Compound	Space group	System	Functional	Remark	Result	expt.
Cu4PdY5	P4/mmm, No. 123	-	N12	-	density of states within about 0.4 eV of the Fermi level 0.737 states/eV per atom	-
Al8Cu	I4/mmm, No. 139	-	hybrid DFT (HSE06)	-	calculated band gap 0.00 eV	-
NbW5Mo2	C2/m	-	DFT (PBEsol)	-	density of states within about 0.4 eV of the Fermi level 0.481 states/eV per atom	-
Ag3Ga3Mg	R-3, No. 148	neutral Mg interstitial, 28 atoms/cell	hybrid DFT (HSE06)	-	density of states within about 0.4 eV of the Fermi level 0.208 states/eV per atom	-
Ge8SiSn5	Cm, No. 8	Bi replacing Sn (site 2 of 5), site fraction 1/15	DFT (r2SCAN)	doubtful	substitution energy 0.99 eV	-
PtSiS	Pca21	(100) surface, 11.5 Å film	hybrid DFT (HSE06)	doubtful: the k-points may have missed a band edge, or a crossing of bands	calculated smallest direct gap 0.832 eV	-
As3SbSi2Zn2	C2, No. 5	Ge replacing Sb, site fraction 1/4	DSH	-	calculated gap between filled and empty levels 0.000 eV	-
AsRhZr	P31m, No. 157	neutral Zr vacancy, 27 atoms/cell	hybrid DFT (HSE06)	doubtful: the average over energy may be far from the value at the Fermi level itself, and can even change the other way	density of states within about 0.4 eV of the Fermi level 0.385 states/eV per atom	-
AgNiTi	I4mm, No. 107	(110) surface plane, 13.4 Å thick	TASK	-	work function 4.10 eV	-
AmSb	R-3m, No. 166	Zr replacing Am, site fraction 1/14	DFT (PBEsol)	-	lattice constant a 4.349 Å; lattice constant c 10.83 Å; mean distance from the doped site to its 6 nearest neighbours 2.963 Å; change in volume per atom -1.778 %	-
Pd2Sc2Sn	P4/mbm, No. 127	(100) surface plane, 11.2 Å thick	MS1	doubtful: it includes the strain energy of another functional's geometry	surface energy 1.48 J/m2	-
Co2CuAl3	P4/mmm	(110) surface, 4.0 Å film	hybrid DFT (HSE06)	doubtful: it includes the strain energy of another functional's geometry	surface energy 1.37 J/m2	-
CuMnSe2Tl	I-4m2, No. 119	neutral antisite Mn on the Cu sublattice, 25 atoms/cell	DFT (r2SCAN)	not the ground state	net spin moment of the cell 29 μB; largest spin moment on one atom 4.309 μB	-
Ba2LaSbO6	C2/m	F substituting for O (4-fold site), 1 in 24	hybrid DFT (HSE06)	-	calculated widest gap near the Fermi level 3.725 eV; calculated gap between filled and empty levels 0.000 eV	-
Mn3Sn	Fm-3m	-	DFT-LDA	not the ground state	density of states within about 0.4 eV of the Fermi level 1.434 states/eV per atom; spin polarisation near the Fermi level -34.01 %; largest spin moment on one atom 3.091 μB	Mn3Sn (hexagonal, AB-stacked breathing kagome, P63/mmc): ordered moment 3 μB (for Mn, neutron diffraction)
LaY2ScO6	Cm	(010) surface, 5.6 Å film	SevenNet-0 (machine-learned potential)	-	surface energy 1.05 J/m2	-